Task: estimate the GGA-PBEsol result for hexagonal Hf4AuZnC2 (P-6m2).
Answer: cell volume per atom 15.9 A^3/atom

Task: estimate the r²SCAN+rVV10+SOC result for MgIr2Al2 (Pmmn).
Answer: mean density of states in a window of roughly ±0.2 eV centred on EF 0.296 states/eV per atom

Q: What does GGA-PBEsol give for Co2Pd6Ni (Fmmm) (-1.5% biaxial strain in the (001) plane)?
A: The mean density of states in a window of roughly ±0.2 eV centred on EF is 1.032 states/eV per atom, the degree of spin polarisation around EF is -65.98 %, the maximum local spin moment is 2.014 μ_B, the strain energy is 5.103 meV per atom and the mean in-plane stress σ∥ (positive = tensile) is -4.230 GPa.

Q: What does LDA (VWN) give for orthorhombic Pt2NiZn (Pmmm) (spins ferromagnetic)?
A: The mean density of states in a window of roughly ±0.4 eV centred on EF is 1.095 states/eV per atom, the degree of spin polarisation around EF is -37.64 % and the maximum local spin moment is 0.635 μ_B.

Q: What does GGA-PBEsol give for a two-dimensional crystal of titanium disulfide (+2% biaxial strain in its plane)?
A: The lowest optical phonon frequency at Γ (imaginary shown as negative) is 135.7 cm^-1.

Task: estimate the r²SCAN+SOC result for monoclinic NbWCu2Al4 (C2) (remark: doubtful: it includes the strain energy of another functional's geometry).
Answer: heat of formation -0.11 eV atom⁻¹

Q: What does r2SCAN meta-GGA give for hexagonal Co3Si (P63/mmc) (+3% uniaxial strain along [0001], other dimensions held)?
A: The mean density of states in a window of roughly ±0.2 eV centred on EF is 0.943 states/eV per atom, the strain energy is 14.24 meV per atom and the applied uniaxial stress (σ > 0 for tension) is 14.31 GPa.

Q: What does GGA-PBEsol give for hexagonal ScCo5 (P6/mmm) (on the lattice of YCo5)?
A: The average nearest-neighbour interatomic distance is 2.460 angstrom and the mean distance d_avg of the 18 nearest atoms from the Sc site is 2.997 angstrom.

Experiment gives HfO2 (P21/c) a volume of 11.53 Å³/atom (diffraction).
Q: What does PET-OMat-S+D3(BJ) (machine-learned potential) give for rutile hafnium oxide (P42/mnm)?
A: The cell volume per atom is 12.5 A^3/atom.

In the lab, unstrained Ni (fcc, Fm-3m) shows an ordered moment of 0.6 μB (for Ni, 0 K, neutron diffraction).
Task: estimate the DFT-LDA result for hcp nickel (-3% biaxial strain in the (10-10) plane).
Answer: mean density of states in a window of roughly ±0.2 eV centred on EF 1.907 states/eV per atom, Fermi velocity averaged over the Fermi surface 1.953 10⁵ m/s, degree of spin polarisation around EF -81.45 %, maximum local spin moment 0.604 μ_B, strain energy 25.89 meV per atom and mean in-plane stress σ∥ (positive = tensile) -13.69 GPa

Q: What does AK13 give for monoclinic InZnI3 (C2/m)?
A: The strong-absorption onset (α = 10 μm⁻¹) is 4.054 eV, the R(589 nm) is 13.52 %, the real part of the complex refractive index at 589 nm is 2.163, the 589 nm extinction coefficient is 0.000, the real part of the complex refractive index at 193 nm is 1.211 and the 193 nm extinction coefficient is 1.361.

Q: What does mTASK give for lithium niobite (LiNbO2)?
A: The CBM effective mass is 1.57 m_0.

Task: estimate the GGA-PBEsol result for a two-dimensional crystal of copper(II) chloride.
Answer: maximum local spin moment 0.467 μ_B

Task: estimate the HSE12s result for trigonal HfNbPtS6 (P3m1) (-4.5% biaxial strain in the (0001) plane).
Answer: calculated bandgap energy 0.00 eV

Q: What does GFN1-xTB (tight binding) give for monoclinic B4NP2As (Pm) (remark: without LO-TO splitting)?
A: The ω_max(Γ) is 857 cm^-1.

Q: What does MACE-MPA-0 (machine-learned potential) give for tetragonal NbW4Mo5 (P4/mmm)?
A: The elastic constant C44 is 104.9 GPa, the Poisson's ratio (Hill) is 0.325, the longitudinal wave velocity of the polycrystalline aggregate is 6.069 km/s, the speed of sound (shear waves, polycrystal) is 3.087 km/s and the Debye temperature from elastic constants is 408.2 K.

Q: What does GGA-PBEsol give for orthorhombic Y2TaAs3O (Immm)?
A: The lowest optical phonon frequency at Γ (imaginary shown as negative) is -88.15 cm^-1.

Task: estimate the r2SCAN meta-GGA result for orthorhombic TaCr2B4 (Immm) (on the lattice of VCr2B4).
Answer: mean density of states in a window of roughly ±0.2 eV centred on EF 0.534 states/eV per atom

Task: estimate the r2SCAN meta-GGA result for monoclinic Mg2Sb2O7 (C2/m).
Answer: CBM effective mass 0.36 m_0

Q: What does GGA-PBEsol give for hexagonal Gd3YCd12 (P-6m2)?
A: The mean density of states in a window of roughly ±0.4 eV centred on EF is 0.908 states/eV per atom, the degree of spin polarisation around EF is -42.53 % and the maximum local spin moment is 7.112 μ_B.

Q: What does rev-vdW-DF2 give for FeCoNi4Zn2C2 (I4/mmm)?
A: The mean density of states in a window of roughly ±0.2 eV centred on EF is 0.539 states/eV per atom.

Task: estimate the PBEsol+D3(BJ) result for Cd2SiGeP3Sb (P1).
Answer: CBM effective mass 0.10 m_0

Q: What does HSE06 hybrid DFT give for Nb6MnMg (Pm-3)?
A: The cell volume per atom is 16.9 A^3/atom.

Q: What does PET-MAD-S 1.6 (machine-learned potential) give for triclinic Mg3CuTi4N8 (P1)?
A: The bulk modulus is 165 GPa.